{"formula": "α-PbO2-type TiO₂", "case": "(001) in-plane biaxial strain of -0.5%", "xc": "DD-r²SCANH", "calculated band gap Eg [eV]": 4.35, "experiment": "TiO2 (Pbcn): band gap = 3.18 eV (powder, nanostructure, valence-loss EELS and UV-VIS diffuse reflectance)"}
{"formula": "Ge₂N₂O", "sg": "Cmc2₁", "case": "uniaxially strained by +1% along [010]", "xc": "DFT (PBEsol)", "calculated direct band gap [eV]": 2.875}
{"formula": "RuC₂", "sg": "Immm", "xc": "DFT-LDA", "calculated band gap Eg [eV]": 0.00}
{"formula": "As", "sg": "C2/m", "xc": "optB88-vdW", "cell volume per atom [Å³ per atom]": 23.8, "experiment": "As (R-3m): volume = 21.33 Å³/atom (78 K, diffraction)"}
{"formula": "MoSiGe", "sg": "P3212", "case": "+1.5% biaxial strain in the (0001) plane", "xc": "PET-MAD-S 1.6 (machine-learned potential)", "softest optical mode frequency at q = 0 (negative if unstable) [cm-1]": 141.4}
{"formula": "Pb₃MgSe₂Te₂", "sg": "R3m", "case": "same cell size and shape as Pb₃CdSe₂Te₂", "xc": "HSE06 hybrid DFT", "calculated band gap Eg [eV]": 1.05}
{"formula": "PbCd₃SSe₃", "sg": "Pmm2", "xc": "r2SCAN meta-GGA", "remark": "without LO-TO splitting", "highest Γ-point phonon frequency [cm-1]": 252}
{"formula": "Rb4HIBr2", "sg": "P2/m", "xc": "r2SCAN meta-GGA", "calculated direct band gap [eV]": 3.862}
{"formula": "Mg₂CdZn₂O₅", "sg": "R3m", "xc": "BEEF-vdW", "conduction-band effective mass [m_0]": 0.22}
{"formula": "15R-SiC", "case": "+1.6% biaxial strain in (112̄0), no Poisson relaxation", "xc": "MACE-MPA-0 (machine-learned potential)", "remark": "without LO-TO splitting", "highest Γ-point phonon frequency [cm-1]": 827, "experiment": "unstrained SiC (15R, R3m): highest zone-centre phonon = 965 cm⁻¹ (Raman)"}
{"formula": "Rb2NaNbO4", "sg": "I-42m", "xc": "HSE06 hybrid DFT", "conduction-band effective mass [m_0]": 0.61}
{"formula": "CsScSe₂", "sg": "P3̄m1", "xc": "DFT (PBEsol)", "B0 [GPa]": 42}
{"formula": "Nb₆AlSn", "sg": "Pm3̄", "xc": "HSE06 hybrid DFT", "cell volume per atom [Å³ per atom]": 17.8}
{"formula": "MnCu₄In", "sg": "F4̄3m", "case": "ε = +3% along [110], all other strain components zero", "xc": "r2SCAN meta-GGA", "mean distance to the closest neighbouring atom [angstrom]": 2.583, "minimum distance from In to its nearest neighbors [angstrom]": 2.867, "longest center-to-vertex distance in the In coordination polyhedron [angstrom]": 3.043}
{"formula": "Pd₇Cu", "sg": "Fm3̄m", "xc": "PET-OMat-S (machine-learned potential)", "remark": "without LO-TO splitting", "highest Γ-point phonon frequency [cm-1]": 230}
{"formula": "Ag₂HgSiO₄", "sg": "I4̄2m", "xc": "r²SCAN+rVV10", "electronic density of states near the Fermi level (within about 0.2 eV) [states/eV per atom]": 0.200}
{"formula": "Cd₅Ag", "sg": "P6̄m2", "case": "same cell size and shape as Au₅Ag", "xc": "HSE06 hybrid DFT", "calculated band gap Eg [eV]": 0.00}
{"formula": "AgGaO2", "sg": "I-42d", "case": "+1.2% uniaxial strain along [110]", "xc": "HSE06 hybrid DFT", "calculated direct band gap [eV]": 1.776, "elastic strain energy [meV per atom]": 0.480, "uniaxial normal stress (compression negative) [GPa]": 0.922, "experiment": "unstrained AgGaO2 (β, Pna21): band gap = 2.1 eV"}
{"formula": "LaNiIn₂Si", "sg": "Imm2", "xc": "r2SCAN meta-GGA", "cell volume per atom [Å³ per atom]": 21.4}
{"formula": "YTeO", "sg": "Cmce", "xc": "r²SCAN+D3(BJ)", "electronic density of states near the Fermi level (within about 0.4 eV) [states/eV per atom]": 0.183}
{"formula": "LiInTe2", "sg": "P-3m1", "xc": "HSE06 hybrid DFT", "softest optical mode frequency at q = 0 (negative if unstable) [cm-1]": 82.60}
{"formula": "Ti₂BN", "sg": "Cmcm", "case": "[100], [010] shear strain component = +1.5%", "xc": "DFT (PBEsol)", "electronic density of states near the Fermi level (within about 0.2 eV) [states/eV per atom]": 0.357, "elastic strain energy [meV per atom]": 0.946, "shear stress [GPa]": 2.114}
{"formula": "Al₃B₂As₅", "sg": "Imm2", "case": "(100) in-plane biaxial strain of -3%", "xc": "r2SCAN meta-GGA", "cell volume per atom [Å³ per atom]": 18.1}
{"formula": "V₂MoP₃", "sg": "R32", "xc": "vdW-DF-cx", "electronic density of states near the Fermi level (within about 0.4 eV) [states/eV per atom]": 0.503}